A (001) slab of stishovite (SiO2) [P42/mnm, no. 136] (t_film = 6.7 Å) was studied in PBE, where its calculated bandgap equals 2.45 eV. Experimentally, bulk SiO2 (P42/mnm) has an optical gap of 8.75 eV (single crystal, 290 K, optical absorption threshold).

Within PBEsol, a neutral magnesium vacancy in MgZnGe2O6 [R3, no. 146] (vs. pure elements, 40 atoms/cell) is found to have an E_form of 9.06 eV.

Within PBEsol, Ta2NbC3 [I4/mmm, no. 139] is found to have an electronic density of states near the Fermi level (within about 0.4 eV) of 0.307 states/eV per atom.

Within PBEsol, GeSi2C2Sn [I-4m2, no. 119] (remark: without LO-TO splitting) is found to have an ω_max(Γ) of 607 1/cm.

Germanium replacing indium in corundum-type In2O3 (on 1 of 12 sublattice sites) was studied in PBE, where its a-axis length equals 5.557 Å, its cell length c equals 14.71 Å, its average nearest-neighbor distance at the 6-coordinate dopant site equals 2.013 Å and its relative variation of the volume per atom equals -1.188 %.

A sheet of 1T-SnSe2 [P-3m1] (1 layer) was studied in PBE+D3(BJ), where its electron affinity equals 5.20 eV. In the lab, SnSe2 (P-3m1) shows an electron affinity of 5.18 eV (n-type).

Within PBEsol, YAlO3 [R-3c] is found to have an a-axis length of 5.257 Å and a cell length c of 12.60 Å.

Within PBEsol, a neutral Al interstitial in Ti2AlN [P63/mmc] (32-atom cell) is found to have an electronic density of states near the Fermi level (within about 0.4 eV) of 0.437 states/eV per atom.

Within r2SCAN, the (100) surface of AgCuAl [Imm2] (4.5 Å film) is found to have a mean nearest-neighbour (NN) spacing of 2.567 Å, a film thickness (nucleus to nucleus) of 3.164 Å and a minimum interatomic distance of 2.489 Å.

A 2D form of 1T-SnSSe (N = 3 layers) was studied in r2SCAN+D3(BJ), where its calculated bandgap equals 0.91 eV. Measurements on SnSSe (alloy, P-3m1) find a band gap of 1.59 eV (nanostructure, diffuse reflectance).

Mg2Si [Fm-3m] was studied in PBE, where its a-axis length equals 6.359 Å, its theoretical density equals 1.981 g/cm^3, its mean nearest-neighbour (NN) spacing equals 2.754 Å and its Si–neighbour distance averaged over the 8 closest atoms equals 2.754 Å. Experimentally, it has a = 6.338 Å and a density of 1.99 g/cm³ (cubic, 298 K).

Within PBE+D3, gallium replacing silicon in SiGe2N4 [P21/m, no. 11] (on 1 of 4 sublattice sites) (remark: doubtful: the moment doesn't fit the electron count, so bands are partly filled on this k-mesh) is found to have a total spin magnetic moment of the cell of 0.777 μB and a maximum spin magnetic moment on a single atom of 0.213 μB.